vacancy-ordered double perovskite Cs2SnBr6 [Fm-3m] was studied in LDA, where its ΔH_f equals -1.27 eV/atom.
BiMg2VO6 [#62] was studied in RPBE, where its ΔH_f equals -2.16 eV/atom.
Experiment gives K3AlF6 (I41/a) a formation enthalpy of -795 kcal/mol (298 K). β-K3AlF6 [#87] was studied in PBE+D3, where its ΔH_f equals -3.22 eV/atom.
Measurements on Na2S2 (P63/mmc) find a formation enthalpy of -398 kJ/mol, or -1.03 eV/atom (powder, 298.15 K, experimental value quoted from the National Bureau of Standards tables). Within PET-MAD (a learned potential that was trained on r2SCAN), at its own relaxed structure and not DFT's, β-Na2S2 [#194] is found to have a ΔH_f of -1.01 eV/atom.